Calculated properties

Crystal, Space group, System, Theory, Remark, Result, experiment
rhombohedral Fe-Co-Pd-Ni compound FeCoPdNi, "R3m, #160", -, GGA-PBEsol, doubtful: it includes the strain energy of another functional's geometry, energy of formation 0.10 eV/atom, -
tetragonal KAgTa2O6 (potassium silver tantalum oxide), "P4/mmm, #123", 1/1 superlattice, GGA-PBE, -, energy of formation -2.31 eV/atom, -
monoclinic AlAsGaSb, "Pm, #6", 2/2 superlattice, GGA-PBE, -, volume 26.9 Å³/atom, -
PtS2 (platinum sulfide), -, "two-dimensional crystal, bilayer, one layer rotated by 180°, S directly above S", GGA-PBE, -, ionization energy 6.04 eV, -
orthorhombic TiVGe2 (titanium vanadium germanide), "Immm, #71", -, PET-OMat-S (machine-learned potential), -, bulk modulus 128 GPa, -
Ge4S2TeSe, Pm, 1 + 1 superlattice, r2SCAN meta-GGA, doubtful, mean electron mass 0.33 m_e, -
2H-CuGaO2, "P63/mmc, #194", -, GGA-PBEsol, -, energy of formation -1.38 eV/atom, -
hexagonal MoSeTe, "P63mc, #186", -, GGA-PBE, -, computed band gap 0.65 eV, -
monoclinic GeIr2Ni2Si3, "Pm, #6", -, PET-OMat-S (machine-learned potential), -, volume 13.7 Å³/atom, -
lonsdaleite Si, -, -, PET-OMat-S (machine-learned potential), -, volume 20.4 Å³/atom, "Si (Fd-3m): volume = 20.02 Å³/atom (300 K, diffraction)"
orthorhombic GePdPtSi, "Pmc21, #26", 1/1 superlattice, MACE-MPA-0 (machine-learned potential), -, elastic Debye temperature 294.1 K, -
tetragonal CrS2 (chromium sulfide), "I-42d, #122", -, GGA-PBE, -, largest spin moment on one atom 2.134 μB, -
tetragonal Cs2SnCdI6 (cesium tin cadmium iodide), "P4/m, #83", -, AM05, -, mean electron mass 0.36 m_e, -
ILuPTl, -, "two-dimensional crystal, 2L, θ = 180°, Tl atop Lu", rVV10, doubtful, ionization energy 5.47 eV, -
AlAs (aluminum arsenide), -, -, GW (G0W0 from PBE), -, computed band gap 2.09 eV, "band gap = 2.15 eV (zincblende, 300 K, indirect, excitonic gap, photoluminescence)"
monoclinic CoNi3Si8 (cobalt nickel silicide), "C2/m, #12", -, r2SCAN meta-GGA, -, density of states within about 0.4 eV of the Fermi level 0.154 states/eV per atom, -
beta-As2Mg3, "P-3m1, #164", -, GGA-PBEsol, -, hole mass (harmonic mean over directions) 0.165 m_e, -
orthorhombic CsCuS2 (cesium copper sulfide), "Cmcm, #63", -, PET-OMAD-S (machine-learned potential), -, energy of formation -0.59 eV/atom, -
tetragonal Re-Ga-Ir compound Re6GaIr, "P4/nmm, #129", 2/2 superlattice, r2SCAN meta-GGA, -, density of states within about 0.4 eV of the Fermi level 0.821 states/eV per atom, -
trigonal CCrFeN, "P3m1, #156", 4/4 superlattice, GGA-PBE, -, volume 9.7 Å³/atom, -
NbSe2 (niobium selenide), -, two-dimensional crystal, DFT-LDA, -, energy of formation -0.81 eV/atom, -
monoclinic LaNbO8ScTa, "Cm, #8", 1/1 superlattice, r2SCAN+D3(BJ)-ATM, -, hole mass (harmonic mean over directions) 3.877 m_e, -
monoclinic Ge3Ni4Si, "Pm, #6", -, GGA-PBEsol, -, volume 12.8 Å³/atom, -
BiS3Sb, -, two-dimensional crystal, revPBE+D3(BJ), doubtful, electron affinity 5.10 eV, -
Ta2AsP, Imm2, -, MACE-MPA-0 (machine-learned potential), -, shear modulus (Hill average) 122.0 GPa; Young's modulus (Hill average) 304.5 GPa; highest zone-centre vibration of the computed cell 339.6 cm⁻¹, -
SnS2 (tin sulfide), -, two-dimensional crystal, PET-OMAD-S+D3(BJ) (machine-learned potential), -, energy of formation -0.48 eV/atom, -
monoclinic BiSb (bismuth antimonide), "P2/m, #10", 3/3 superlattice, r2SCAN meta-GGA, -, volume 34.3 Å³/atom, -
In2SeTe, -, "two-dimensional crystal, bilayer, parallel stacking, Se over Te", PBE+D3(BJ), -, lattice constant a 4.153 Å; mean distance to the nearest neighbour 2.746 Å; height between the outermost atoms 14.83 Å; spacing of the two layers' centres 9.345 Å, -
tetragonal CdMgZn2Se4 (cadmium magnesium zinc selenide), "P-42m, #111", -, GGA-PBE, -, hole mass (harmonic mean over directions) 0.277 m_e, -
NbSeTe, -, "two-dimensional crystal, bilayer, parallel stacking, Se over Te", DFT-LDA, doubtful, work function 5.31 eV, -
CoTe2, -, "sheet, two layers, parallel, Te over Co", GGA-PBEsol, -, work function 4.85 eV, -
orthorhombic Ti-Ta-W compound TiTaW, "Imma, #74", -, GGA-PBEsol, -, computed band gap 0.00 eV, -